Computed values

Compound	Space group	Case	Theory	Remark	Result	observed
Sn2PbSi	I-42d	-	AM05	-	average DOS within approximately ±0.2 eV of the Fermi level 0.078 states/eV per atom	-
Hf2Ge	I4/mcm	[110] axis strained uniaxially by -0.5%	DFT-LDA	-	average DOS within approximately ±0.2 eV of the Fermi level 0.404 states/eV per atom; E_strain 0.344 meV atom⁻¹; uniaxial stress (+ tensile, − compressive) -1.142 GPa	-
L21 TiCo2Al	-	under biaxial strain of +1.2% in the (001) plane	DFT (PBEsol)	-	average DOS within approximately ±0.2 eV of the Fermi level 0.503 states/eV per atom; average band velocity magnitude at E_F 2.855 10⁵ m/s; spin polarization near the Fermi level 56.90 %; largest single-site spin moment (m_max) 0.577 μ_B; E_strain 3.193 meV atom⁻¹; mean in-plane stress σ_∥ (positive = tensile) 3.585 GPa	unstrained TiCo2Al (Fm-3m): ordered moment 0.35 μB (for Co)
Ti2Zn2NiCuAl2	P-4m2	-	DFT (PBEsol)	-	average DOS within approximately ±0.2 eV of the Fermi level 0.501 states/eV per atom; G_VRH 54.51 GPa; Young's modulus E in the Hill approximation 144.7 GPa; elastic constant C11 239.7 GPa; elastic constant C12 55.73 GPa; elastic constant C13 122.8 GPa	-
L12 TiIr3	Pm-3m	-	BEEF-vdW	-	average DOS within approximately ±0.2 eV of the Fermi level 0.739 states/eV per atom; average band velocity magnitude at E_F 4.530 10⁵ m/s	-
Mg5Ag	R32	-	DFT (PBEsol)	-	average DOS within approximately ±0.2 eV of the Fermi level 0.295 states/eV per atom; free-carrier plasma energy averaged over all directions 6.257 eV; free-carrier plasma energy in the ab plane 5.931 eV; Drude plasma frequency for light polarized along c 6.863 eV; mean ρ_0 × λ over crystal directions 13.67 10⁻¹⁶ Ω m²; basal-plane ρλ 14.99 10⁻¹⁶ Ω m²	-
RuIr	Pmma	-	BEEF-vdW	-	average DOS within approximately ±0.2 eV of the Fermi level 0.997 states/eV per atom; average band velocity magnitude at E_F 4.760 10⁵ m/s	-
W2IrCo	P4/mmm	fixed W2IrRh cell	HSEsol	-	average DOS within approximately ±0.2 eV of the Fermi level 0.354 states/eV per atom; average band velocity magnitude at E_F 8.438 10⁵ m/s	-
Ti3Ir	Fm-3m	-	r2SCAN-L	doubtful: the cells may be in different spin or electronic states, so their differences needn't come from the stated change	average DOS within approximately ±0.2 eV of the Fermi level 1.603 states/eV per atom; average band velocity magnitude at E_F 2.910 10⁵ m/s	-
Au5Ni	P4/mmm	-	AM05	-	average DOS within approximately ±0.2 eV of the Fermi level 0.451 states/eV per atom	-
hcp ruthenium	P63/mmc	[1-100] axis strained uniaxially by -1%	LDA (VWN)+SOC	-	average DOS within approximately ±0.2 eV of the Fermi level 0.801 states/eV per atom; average band velocity magnitude at E_F 6.521 10⁵ m/s	-
HfW	P4/nmm	-	hybrid DFT (HSE06)	-	average DOS within approximately ±0.2 eV of the Fermi level 1.059 states/eV per atom; average band velocity magnitude at E_F 3.478 10⁵ m/s	-
Ca4GeAs	P4/mmm	fixed Ca4SnAs cell	r2SCAN+D3(BJ)	-	average DOS within approximately ±0.2 eV of the Fermi level 0.433 states/eV per atom	-
Ni5Pb	Cmmm	-	DFT-LDA	-	average DOS within approximately ±0.2 eV of the Fermi level 1.622 states/eV per atom; largest single-site spin moment (m_max) 0.000 μ_B	-
Pt2Sn	I4/mmm	-	DFT (r2SCAN)	-	average DOS within approximately ±0.2 eV of the Fermi level 0.335 states/eV per atom; average band velocity magnitude at E_F 10.91 10⁵ m/s; free-carrier plasma energy averaged over all directions 7.620 eV; free-carrier plasma energy in the ab plane 7.052 eV; Drude plasma frequency for light polarized along c 8.643 eV; mean ρ_0 × λ over crystal directions 9.680 10⁻¹⁶ Ω m²	-
TiAgZnGa	P4mm	-	hybrid DFT (HSE06)	-	average DOS within approximately ±0.2 eV of the Fermi level 0.323 states/eV per atom; average band velocity magnitude at E_F 6.683 10⁵ m/s	-